We ran GGA-PBEsol on In2SnS (Fdd2) and found that its volume is 31 Å³/atom.
We ran SCAN on Lu4AgLi3S8 (P-3m1, #164) (remark: doubtful: it includes the strain energy of another functional's geometry) and found that its energy of formation is -1.9 eV/atom.
When Li2SiSeO6 (R3, #146) is calculated with PET-OMat-S (machine-learned potential), the shear modulus (Hill average) is 48.03 GPa, the Young's modulus (Hill average) is 123.2 GPa, the elastic constant C11 is 321.3 GPa, the elastic constant C12 is 102.3 GPa, the elastic constant C13 is 9.45 GPa and the elastic constant C33 is 112.2 GPa.
When MoTaTi2S8 (Pmm2, #25) is calculated with GFN1-xTB (tight binding) (remark: doubtful: it relaxed to a cell whose proportions differ from the given one's by over 8%), the volume is 17 Å³/atom.
We ran PET-OMat-S (machine-learned potential) on Pb3Cd2S3Se2 (R-3m, #166) and found that its lowest optical phonon at the zone centre (negative if imaginary) is 31.89 cm⁻¹.
We ran HSE06 hybrid DFT on ZnMgSr4Sb4 (Cm, #8) (+0.75% equibiaxial strain in (001)) and found that its calculated band gap is 1.1 eV.
We ran HSE06 hybrid DFT on AgPd2Zn (Fm-3m) (on the lattice of MgPd2Zn) and found that its calculated band gap is 0.0 eV.
When Mn2Pt3Au3 (Pmmm) is calculated with DFT-LDA, the density of states within about 0.2 eV of the Fermi level is 0.245 states/eV per atom, the spin polarisation near the Fermi level is 64.65 % and the largest spin moment on one atom is 3.837 μB.
We ran TASK on CH3N3O2Se (P-1, #2) (6 GPa) and found that its calculated smallest direct gap is 4.384 eV.
When PtLi (Pmmn) is calculated with SCAN+rVV10, the volume is 14 Å³/atom. In the lab, PtLi (P-6m2) shows a volume of 13.62 Å³/atom (diffraction).
We ran GGA-PBEsol on TaYN2O (Pmc21, #26) and found that its lowest optical phonon at the zone centre (negative if imaginary) is 82.35 cm⁻¹.
When Pt5Ni2 (I4/mmm) (+1.5% uniaxial strain along [110], other dimensions held) is calculated with HSE06 hybrid DFT (remark: doubtful: the cells may be in different spin or electronic states, so their differences needn't come from the stated change), the net moment is 0.6 μB/atom.
We ran r2SCAN meta-GGA on TiCs2F2I4 (C2/m, #12) and found that its reflectance at 589 nm is 9.131 %, its refractive index at 589 nm is 1.852, its extinction coefficient at 589 nm is 0.137, its refractive index at 193 nm is 2.247 and its extinction coefficient at 193 nm is 0.879.
When C6H22N2O6P2 (P21/c, #14) is calculated with r2SCAN+rVV10 (remark: doubtful), the hole mass (harmonic mean over directions) is 5.789 m_e.
We ran GGA-PBEsol on PtCuF4 (Immm) and found that its spin polarisation near the Fermi level is -65.80 % and its largest spin moment on one atom is 0.387 μB.
When RhAuO2 (R-3m, #166) is calculated with BLYP, the energy of formation is -0.6 eV/atom.
When Hf2ZrGeO8 (Cm, #8) is calculated with rSCAN (remark: doubtful: it includes the strain energy of another functional's geometry), the energy of formation is -3.3 eV/atom.
We ran MACE-MPA-0+D3(BJ) (machine-learned potential) on BaAs2Nb2O9 (I4/mmm) and found that its energy of formation is -2.2 eV/atom.
When Sc3Sb2Se (Immm, #71) is calculated with SG4, the energy of formation is -1.2 eV/atom.
We ran PET-OMat-S (machine-learned potential) on Pt3IrW4 (Fmm2, #42) (-1.6% strain applied along the [010] axis) and found that its volume is 15 Å³/atom.
We ran r2SCAN meta-GGA on CuAg3Se2 (R32, #155) (-1.5% equibiaxial strain in (11-20)) and found that its volume is 21 Å³/atom.
When Co4Hf5Ge (P4/mmm, #123) is calculated with HSE06 hybrid DFT (remark: doubtful: it includes the strain energy of another functional's geometry), the energy of formation is -0.4 eV/atom.
We ran GGA-PBEsol on Fe6GaIn (P4/mmm) (on the lattice of Fe6GaAl) and found that its elastic constant C13 is 212.4 GPa, its elastic constant C33 is 271.1 GPa, its elastic constant C44 is 153.2 GPa, its largest spin moment on one atom is 2.312 μB and its Poisson's ratio (Hill average) is 0.346.
When Ir2Ti3Ta3 (R32, #155) is calculated with MACE-MPA-0 (machine-learned potential), the energy of formation is -0.5 eV/atom.
We ran PET-OMat-S (machine-learned potential) on CdPd7 (Fm-3m, #225) (-2.4% equibiaxial strain in (110)) and found that its volume is 16 Å³/atom.
We ran MACE-MPA-0 (machine-learned potential) on Sr2TiIrO6 (C2/m) and found that its bulk modulus is 154 GPa.
We ran vdW-DF3-opt2 on CuAu-type IrNb (-2.4% equibiaxial strain in (100)) and found that its density of states within about 0.2 eV of the Fermi level is 0.786 states/eV per atom, its mean Fermi velocity is 6.358 10⁵ m/s and its mean in-plane stress, positive in tension is -13.18 GPa.
When Pt5Cr (Pm, #6) (cell parameters taken from CrAu5) is calculated with HSEsol, the net moment is 0.2 μB/atom.
We ran PET-OMat-S (machine-learned potential) on CoZrSi (P63mc, #186) and found that its elastic constant C44 is 81.07 GPa, its Poisson's ratio (Hill average) is 0.315, its longitudinal speed of sound in a polycrystal is 6.066 km/s, its transverse speed of sound in a polycrystal is 3.156 km/s and its elastic Debye temperature is 424.2 K.
When Al2Np (Fd-3m, #227) is calculated with DFT-LDA, the volume is 18 Å³/atom.
We ran GGA-PBEsol on Mg2Ge3 (Pnnm, #58) and found that its volume is 20 Å³/atom.
We ran r2SCAN meta-GGA on Mg2Ge2P3As (Amm2, #38) (P1 ordering, 50% unlike pairs) and found that its volume is 23 Å³/atom.